DFT results

HfVNi2 (P4/mmm) by r2SCAN (remark: doubtful: it includes the strain energy of another functional's geometry) => ΔH_f -0.16 eV atom⁻¹
Eu2Fe2CoGe5 (Ibam) by PBE+U => magnetic moment 1.18 Bohr magnetons per atom
Cd2Zn3Se4Te (Imm2), biaxially strained by -1.5% in the (001) plane by PET-OMAD-S+D3(BJ) (machine-learned potential) => average volume per atom 24.6 Å³ per atom
wurtzite zinc telluride by PBEsol0 => theoretical minimum vertical band gap 3.026 eV [lab value: ZnTe (P63mc): band gap = 2.3 eV (nanostructure, micro-photoluminescence of single nanowires at room temperature)]
sodium thioarsenite (Na3AsS3) (R3c) by SevenNet-0 (machine-learned potential) (remark: without LO-TO splitting) => highest optical phonon frequency at Γ 346 cm^-1
HfTi3O8 (P-4m2) by PBEsol => a-axis lattice constant 3.830 Å, unit cell dimension c 9.794 Å, D_calc 5.203 g/cm³, average nearest-neighbour interatomic distance 1.962 Å
Ga2Al2PN3 (Amm2), Amm2 site ordering by PBE => ΔE relative to the Fmm2 configuration 64.78 meV/atom
SiZrN2 (P4/mmm) by WC => electronic density of states near the Fermi level (within about 0.2 eV) 0.417 states/eV per atom, mean Fermi speed 7.345 10⁵ m/s
Sn3S2Se4, nanosheet by PW91 => theoretical bandgap 0.92 eV
SrPt2 (Fd-3m), on the lattice of BaPt2 by PBE => electronic density of states near the Fermi level (within about 0.2 eV) 0.690 states/eV per atom
MoP (P-6m2), -1% biaxial strain in the (0001) plane by PBEsol => average volume per atom 14.0 Å³ per atom [lab value: unstrained MoP (P-6m2): volume = 14.35 Å³/atom (diffraction)]
K2WF4Cl2 (P4/mmm) by r2SCAN => electronic density of states near the Fermi level (within about 0.2 eV) 0.891 states/eV per atom
magnesium fluoride (MgF2) (Imma), relaxed from Imma by GW (G0W0 from PBE) => theoretical minimum vertical band gap 11.08 eV [lab value: MgF2 (P42/mnm): optical gap = 11.8 eV (single crystal)]
2H-silicon carbide (P6_3mc), initial structure: wurtzite by MACE-MPA-0 (machine-learned potential) => relative energy E_rel vs. the P63mc (form 1) polymorph 7.25 meV/atom
Si3Ge2C3 (Cmm2), biaxially strained by +1.5% in the (001) plane by PBE => energy difference ΔE with respect to the unstrained lattice 5.056 meV/atom, ⟨σ_∥⟩ (tension positive) 3.987 GPa
layered hexagonal aluminum nitride by GW (G0W0 from LDA) => theoretical minimum vertical band gap 4.981 eV [lab value: AlN (F-43m): smallest direct gap = 5.93 eV (film, spectroscopic ellipsometry)]
SbTaCl8 (P2) by PBE+D3(BJ) => electron effective mass m* 2.26 m_0
La2YLuO6 (P3m1) by AM05 => average volume per atom 14.4 Å³ per atom
Sc2In (P6_3/mmc) by PW91 => electronic density of states near the Fermi level (within about 0.2 eV) 1.394 states/eV per atom
Ni2Co3Al3 (P4mm) by MACE-MPA-0 (machine-learned potential) => ΔH_f -0.22 eV atom⁻¹
Al4PAs2Sb (Pmm2) by GFN1-xTB (tight binding) => average volume per atom 22.3 Å³ per atom
InNbS4 (I-4) by MACE-MPA-0 (machine-learned potential) => K_0 15 GPa
ScSbSeTe2, nanosheet, in-plane ε_xx = ε_yy = +1% by SevenNet-0 (machine-learned potential) => lowest optical phonon frequency at Γ (imaginary shown as negative) 35.84 cm^-1
TiMoN2O2 (C2/m), -1% biaxial strain in the (010) plane by PBEsol => average volume per atom 12.2 Å³ per atom
Mg2SSe (P-4m2) by PET-OMAD-S (machine-learned potential) => ΔH_f -1.31 eV atom⁻¹
Pb2TiSnO6 (P4mm), +2% [110] uniaxial strain by rVV10 => a-axis lattice constant 3.958 Å, average nearest-neighbour interatomic distance 2.077 Å, shortest Sn nearest-neighbour distance 1.980 Å, maximum distance from Sn to its first-shell neighbors 2.079 Å
BaCaCd2O4 (P4/mmm) by PBE => average volume per atom 16.7 Å³ per atom
TaTi2C2Si (P-6m2) by LDA => theoretical bandgap 0.00 eV
zirconium trichloride (ZrCl3) (P-31m) by vdW-DF-C09 => average volume per atom 23.4 Å³ per atom [lab value: ZrCl3 (C2/m): volume = 40.84 Å³/atom (diffraction)]
SnGeSb4Te8, nanosheet, in-plane uniaxial ε = -1.6%, ⊥ shortest lattice translation by PBE => lateral strain ε_lat (in-plane) 0.428 %
La2FeTiO6 (P4/mmm), pressure: 1.5 GPa by AM05 => magnetic moment 0.33 Bohr magnetons per atom
pyrite-type CdSe2 by PBEsol => D_calc 6.201 g/cm³, average nearest-neighbour interatomic distance 2.519 Å, a-axis lattice constant 6.616 Å, mean distance between the Se site and its first-shell neighbors 2.381 Å [lab value: a = 6.615 Å (pyrite type, high-pressure phase)]